Crystal; Space group; System; experiment; Method; Remark; Calculated least direct gap [eV]
defect chalcopyrite ZnGa2Se4; I-4; on the r2SCAN structure; band gap 2.2 eV (defect chalcopyrite, 298 K, approximate); G₀W₀@PBE; -; 2.61
rock-salt barium sulfide; Fm-3m, #225; lattice parameters and atomic positions from r2SCAN+rVV10; smallest direct gap 3.94 eV (NaCl structure, 2 K, at X); G₀W₀@HSE06; -; 4.23
copper iron selenide; P-42m, #111; -; -; LAK; -; 0.88
NdAlO3; R-3c; -; -; r2SCAN0; 4f levels left out; 6.89
orthorhombic lanthanum scandate; Pnma, #62; structure relaxed at the r²SCAN level; band gap 6.0 eV (onset of optical conductivity); CAM-B3LYP; -; 9.08
Cs2NaBiCl6; Fm-3m; -; -; HSE06, corrected for spin-orbit coupling; -; 4.01
rutile magnesium fluoride; P42/mnm, #136; -; band gap 12.2 eV; LAK; -; 7.97
Na2Zn3(SeO3)4; C2/c; -; -; vdW-DF3-opt2; -; 3.60
erlichmanite (osmium disulfide); -; structure relaxed at the r²SCAN level; -; PBE0; -; 1.80
indium(I) iodide; Cmcm, #63; lattice parameters and atomic positions from r2SCAN+rVV10; -; TASK; -; 2.21
wittichenite (BiCu3S3); -; -; BiCu3S3 (P212121): smallest direct gap 1.18 eV (film, 80 K, optical absorption onset); r2SCAN0; -; 2.73
tetragonal bismuth oxybromide; -; -; smallest direct gap 3.0 eV (293 K, optical absorption); BEEF-vdW; -; 2.51
ferroelectric tin thiohypodiphosphate; -; structure relaxed at the r²SCAN level; -; QSGW; -; 3.75
rock-salt rubidium hydride; -; -; band gap 4.91 eV (powder, optical transmission); PBE+D3; -; 2.89
calcite-type VBO3; R-3c; -; -; B3LYP; -; 3.03
natrotantite (Na2Ta4O11); -; structure relaxed at the r²SCAN level; smallest direct gap 4.5 eV (powder, UV-vis diffuse reflectance); an optimally tuned hybrid with spin-orbit coupling; -; 5.74
Li2ZnSnSe4; Pc, #7; -; band gap 1.87 eV (monoclinic); PBE+D3; -; 1.61
rock-salt rubidium chloride; Fm-3m, #225; lattice parameters and atomic positions from r2SCAN+rVV10; band gap 8.3 eV; DD-r2SCANH with spin-orbit coupling; -; 8.67
Sr2Si5N8; Pmn21, #31; structure relaxed at the r²SCAN level; optical gap 4.68 eV (at an unstated temperature, by diffuse reflection, on a powder); r2SCAN0; -; 5.51
CsBiGeS4; P21/c; -; -; DFT-r2SCAN; -; 2.38
Heusler alloy Ru2TiGe; -; -; -; LAK; -; 0.51
NaSb; P21/c, #14; -; band gap 0.82 eV; LAK; -; 0.88
delafossite LaCuO2; R-3m, #166; -; -; r2SCAN0; -; 4.81
zirconium triselenide; P21/m, #11; lattice parameters and atomic positions from r2SCAN+rVV10; -; DFT-HSE06; -; 1.38
Cs2AgVS4; Fddd, #70; -; -; MS2; -; 1.84
BiPS4; Ibca; on the r2SCAN+rVV10 structure; -; CAM-B3LYP; -; 4.90
half-Heusler DyNiSb; -; structure relaxed at the r²SCAN level; -; LC-ωPBE; 4f levels left out; 5.10
beta-potassium chromate; -; -; -; DFT-PBEsol; -; 3.01
cubic lanthanum oxide; -; -; La2O3 (C-form, Ia-3): optical gap 5.6 eV (film, onset of strong absorption, UV absorption edge); DFT-PBEsol; -; 3.59
huntite-type gadolinium iron borate; -; cell and ions relaxed in r2SCAN+U; -; PBE0; -; 4.54
SrHfO3; Pnma; on the r2SCAN structure; SrHfO3 (Pnma): band gap 6.1 eV (film, spectroscopic ellipsometry); B3LYP; -; 6.18
orthorhombic lead chloride; -; -; band gap 4.86 eV (probably a direct gap, at an unstated temperature, from optical spectra, on microcrystals embedded in NaCl); rVV10; -; 3.73